First-principles data

Crystal & Symmetry & Case & Functional & Remark & Volume [Å³ per atom] & experimental value \\
\hline
rhombohedral ordered Cd0.4Zn0.6S0.4Se0.6 & #160 & +1% (11-20) biaxial strain & Stillinger-Weber (force field) & - & 23.8 & - \\
trigonal ordered Mg0.5Hg0.25Zn0.25S & #156 & - & DFT-LDA & doubtful: the cell isn't fully relaxed & 22.0 & - \\
tetragonal ZnGa2SiAs4 & #121 & - & SCAN+rVV10 & - & 21.9 & - \\
BaTa2Se6 & P-31m & - & HSE12s & - & 30.2 & - \\
orthorhombic In2Ga3P3Te3 & #25 & - & r2SCAN meta-GGA & - & 26.9 & - \\
monoclinic ordered CdGe0.5Sn1.5Se3 & #12 & - & HISS & - & 24.8 & - \\
cubic V4SiTe8 & #216 & - & DFT (PBEsol) & - & 23.8 & - \\
monoclinic KTlTeSe4 & #8 & +2.4% (001) biaxial strain & PET-OMat-S (machine-learned potential) & - & 32.2 & - \\
Ti6Ga2C & P4/mmm & - & MACE-MPA-0 (machine-learned potential) & - & 15.0 & - \\
η-Hf3N2 & #166 & 4.5 GPa & rMS-RPBEl & - & 13.5 & - \\
hexagonal ordered Li3As0.5P0.5 & #187 & - & PET-OMAD-S (machine-learned potential) & - & 15.0 & - \\
cubic Sc7In & #225 & - & DFT (PBEsol) & - & 23.1 & - \\
ZnSc2In & Pmmm & - & HSE12s & - & 20.7 & - \\
monoclinic Mg2Ge3O8 & #12 & - & DFT (PBEsol) & - & 10.4 & - \\
hexagonal MnB2 & #194 & - & SevenNet-l3i5 (machine-learned potential) & - & 7.6 & MnB2 (P6/mmm): volume = 7.92 Å³/atom (diffraction) \\
YPd & Cmcm & - & r2SCAN meta-GGA & - & 22.3 & - \\